Calculated properties

Task: estimate the DFT (r2SCAN) result for AlCuIrRu (P4mm) (remark: without LO-TO splitting).
Answer: highest-frequency Γ mode without LO–TO splitting 337 1/cm

Q: What does DFT-PBEsol give for rock salt BaS (remark: without LO-TO splitting)?
A: The highest-frequency Γ mode without LO–TO splitting is 145 1/cm.
Measurements on it find a highest zone-centre phonon of 150 cm⁻¹ (infrared reflection TO mode).

Task: estimate the DFT (LDA) result for half-Heusler NiTiGe (F4̄3m) (remark: without LO-TO splitting).
Answer: highest-frequency Γ mode without LO–TO splitting 297 1/cm

Task: estimate the PET-OMAD-S (machine-learned potential) result for zircon-type VLuO₄ (at p = 3 GPa) (remark: without LO-TO splitting).
Answer: highest-frequency Γ mode without LO–TO splitting 877 1/cm
In experiments on VLuO4 (I41/amd) at ambient pressure, the highest zone-centre phonon is 899 cm⁻¹ (Raman).

Q: What does DFT-PBEsol give for zinc-blende GaSb (F-43m) (+2% biaxial strain in the (001) plane, other dimensions held) (remark: without LO-TO splitting)?
A: The highest-frequency Γ mode without LO–TO splitting is 210 1/cm.
Experiment gives unstrained GaSb (zinc blende, F-43m) a highest zone-centre phonon of 225.6 cm⁻¹ (Raman scattering).

Task: estimate the DFT-PBEsol result for double perovskite TaInBa₂O₆ (remark: without LO-TO splitting).
Answer: highest-frequency Γ mode without LO–TO splitting 816 1/cm

Q: What does optB88-vdW give for LaCu2 (P6/mmm) (at 2.5 GPa) (remark: without LO-TO splitting)?
A: The highest-frequency Γ mode without LO–TO splitting is 211 1/cm.

Task: estimate the DFT-PBEsol result for CdLuGe (P6₃mc) (remark: without LO-TO splitting).
Answer: highest-frequency Γ mode without LO–TO splitting 190 1/cm